Computed values

r²SCAN gives rhombohedral Ir2Cr2C [R-3m, #166] a volume of 11.4 Å^3/atom. r²SCAN gives hexagonal TiCaN2 [P6_3/mmc, #194] a volume of 11.5 Å^3/atom. Measurements on TiCaN2 (Pmmn) find a volume of 13.41 Å³/atom (293 K, diffraction).